* trigonal BaVF7 [P312]: r2SCAN+U magnetization M 0.00 μB per atom
* tetragonal RbPaSe3 [I4/mcm]: r2SCAN+rVV10 magnetization M 0.00 μB per atom
* tetragonal AcOCl [P4/nmm]: r2SCAN+rVV10 magnetization M 0.00 μB per atom
* rhombohedral NaCo(CO3)2 [R3]: r2SCAN magnetization M 0.00 μB per atom
* monoclinic NaMnF4 [C2/m]: r2SCAN+U+rVV10 (remark: the magnetic order is undecided) magnetization M 0.67 μB per atom
* orthorhombic NaHf2N3 [Cmc21]: r2SCAN magnetization M 0.00 μB per atom
* tetragonal CuFeO2 [P41212]: r2SCAN magnetization M 0.00 μB per atom [experiment: CuFeO2 (delafossite, rhombohedral, R-3m): saturation moment per atom 1.25 μB (powder, in a saturating field, 8 K, pulsed-field magnetization)]
* rhombohedral BaNiO2 [R-3m]: r2SCAN+U magnetization M 0.00 μB per atom
* FeMoN2 [Cm]: r2SCAN magnetization M 0.00 μB per atom
* tetragonal Ti2FeAu2 [I4/mmm]: r2SCAN magnetization M 0.13 μB per atom
* hexagonal Zr5Pt3 [P63/mcm]: PBE magnetization M 0.00 μB per atom
* Lu2Hf5O13 [P1]: HSE06 magnetization M 0.00 μB per atom
* hexagonal AgNbS2 [P63/mmc]: PBE magnetization M 0.00 μB per atom
* orthorhombic NaGaBr2Cl2 [Fmm2]: r2SCAN+rVV10 magnetization M 0.00 μB per atom
* monoclinic BeB2O4 [Cc]: HSE06 magnetization M 0.00 μB per atom
* CsCr5Te4Se4 [C2/m]: r2SCAN magnetization M 1.07 μB per atom
* orthorhombic ScTi2ZnAl6 [Cmmm]: r2SCAN magnetization M 0.00 μB per atom
* V4NF5 [I41/amd]: r2SCAN+U magnetization M 0.00 μB per atom
* triclinic Li2Mn2O5 [P-1]: r2SCAN+U (remark: the magnetic order is undecided) magnetization M 0.67 μB per atom
* CeTiB4 [Cmmm]: r2SCAN magnetization M 0.00 μB per atom
* hexagonal delafossite AgFeO2: r2SCAN+U magnetization M 0.00 μB per atom
* Rb2SnTe3 [C2/m]: r2SCAN magnetization M 0.00 μB per atom
* orthorhombic Ba2AuO3Br [Cmcm]: r2SCAN magnetization M 0.00 μB per atom
* Tl2CuO4 [Cmce]: r2SCAN magnetization M 0.00 μB per atom